DFT results

[GGA-PBE] TiNi [#166]: calculated bandgap energy = 0.00 eV; vs lab value: TiNi (austenite, Pm-3m): band gap = 0 eV (metallic, no gap)
[r²SCAN] pyrochlore La2Ti2O7 [Fd-3m], +3% biaxial strain in the (001) plane: density = 5.497 g/cm^3, average nearest-neighbor distance = 2.084 Å, minimum first-shell coordination distance d_min of La = 2.285 Å, longest center-to-vertex distance in the La coordination polyhedron = 2.285 Å, strain component in the direction normal to (001) = -2.520 %; vs lab value: unstrained La2Ti2O7 (monoclinic layered perovskite, P21): density = 5.78 g/cm³ (theoretical density from unit cell)
[GGA-PBEsol] Fe7MnB4 [#35]: a-axis length = 4.133 Å, unit cell dimension b = 7.083 Å, lattice constant c = 7.043 Å, density = 7.879 g/cm^3, average nearest-neighbor distance = 2.111 Å
[PET-OMat-S (machine-learned potential)] ZrHf3O8 [#25], (001)-plane biaxial strain: +1.6%: volume = 11.6 Å3/atom
[GFN1-xTB (tight binding)] Mo2W2S5Se3 [#156] (remark: doubtful: it relaxed to a cell whose proportions differ from the given one's by over 8%): volume = 18.0 Å3/atom
[GGA-PBEsol] Co4MoNb [#216]: DOS within ~0.2 eV of EF = 1.802 states/eV per atom, GH = 120.8 GPa, aggregate Young's modulus Y (VRH) = 316.6 GPa, stiffness matrix element C11 = 416.6 GPa, stiffness matrix element C12 = 209.6 GPa, stiffness matrix element C44 = 133.9 GPa
[AM05] Fe2Co [#69]: net spin moment = 2.24 μB/atom
[PET-OMat-S (machine-learned potential)] AcN [#186], (0001)-plane biaxial strain: -0.75%: E_strain = 0.675 meV per atom, mean biaxial stress (tension positive) = -0.568 GPa
[PET-MAD-S 1.6 (machine-learned potential)] cubic Laves phase Pd2Sr, in the unit cell of CaPd2: bulk modulus = 115 GPa
[r²SCAN] Fe4HfCa [#187], in the ferromagnetic phase: DOS within ~0.4 eV of EF = 0.807 states/eV per atom, spin polarization ratio near the Fermi energy = -49.58 %, maximum spin magnetic moment on a single atom = 2.488 μ_B
[GW (G0W0@PBE)] AlGaBN3 [#156]: calculated bandgap energy = 4.02 eV
[PBE+D3(BJ)] 1T-PtSe2, (0001)-plane biaxial strain: +0.5%: volume = 19.8 Å3/atom; vs lab value: unstrained PtSe2 (P-3m1): volume = 20.18 Å³/atom (diffraction)
[MACE-MPA-0 (machine-learned potential)] Ni2FeRe [#47] (remark: not the ground state): volume = 12.1 Å3/atom
[WC] SiO2 [Ima2], -1.6% biaxial strain in the (001) plane: electron band mass = 0.60 m_0; vs lab value: SiO2 (amorphous): electron mass = 0.5 m_e (film, tunnelling effective mass, thermally grown thin oxide, Fowler-Nordheim tunnelling)
[GGA-PBEsol] SnCd2GeO6 [#146]: volume = 11.4 Å3/atom
[SevenNet-l3i5 (machine-learned potential)] AlAg2Co2P [#156]: volume = 14.7 Å3/atom